Calculated properties

As measured, Pd (Fm-3m) has a volume of 14.75 Å³/atom (diffraction). When Pd is calculated with GFN1-xTB (tight binding), the volume per atom is 16 Å3/atom. When Tl3B2Ta2NbO12 in Amm2 is calculated with r²SCAN, the theoretical E_g (direct) is 2.603 eV. When In5GaP6 in P3m1 is calculated with PET-OMat-S (machine-learned potential), the B_0 is 60 GPa. In the lab, unstrained SiC (cubic, F-43m) shows a smallest direct gap of 6.0 eV (300 K). When 2H-SiC (ε_[0001] = -0.5%, uniaxial) is calculated with PBE, the theoretical E_g (direct) is 3.907 eV. When Re2K3OBr10 in I4/mmm (ε_[001] = -3%, uniaxial) is calculated with PBE, the largest local spin magnetic moment μ_spin is 0.980 Bohr magnetons. We ran PBEsol on PtHfSi in F-43m and found that its static ε_r is 19. We ran PBEsol on MgCu3PdV3 in P4mm (+2.4% biaxial strain parallel to (001), zero out-of-plane strain) and found that its average nearest-neighbor distance ⟨d_NN⟩ is 2.592 Å, its smallest first-neighbour distance of magnesium is 2.615 Å and its first-shell Mg bond distance (max.) is 2.839 Å. When ordered Ba0.5Ca0.5ZrO3 in P4/mmm (pressurized to 2.5 GPa) is calculated with PBEsol, the theoretical E_g (direct) is 3.477 eV. We ran r²SCAN on InAl2Sc3N6 in P1 (chemically ordered, P1) and found that its density is 5.003 g cm⁻³, its average nearest-neighbor distance ⟨d_NN⟩ is 2.097 Å, its unit cell dimension a is 5.377 Å, its b lattice parameter is 6.916 Å and its c is 7.634 Å. Measurements on unstrained LaB6 (Pm-3m) find a highest zone-centre phonon of 1262 cm⁻¹ (single crystal, A1g mode, highest of the Raman-active modes, Raman scattering). When LaB6 in Pm-3m (using the EuB6 cell parameters) is calculated with PBEsol (remark: without LO-TO splitting), the highest phonon wavenumber at q = 0 (without LO–TO splitting) is 1291 1/cm. Measurements on Ru2Si3 (Pbcn) find a volume of 13.45 Å³/atom (diffraction). We ran PBEsol on Ru2Si3 in Pbcn and found that its volume per atom is 14 Å3/atom. When Al2Cu5Pt in R-3m (pressurized to 2 GPa) is calculated with BLYP, the N(E) within ~0.2 eV of E_F is 0.255 states/eV per atom.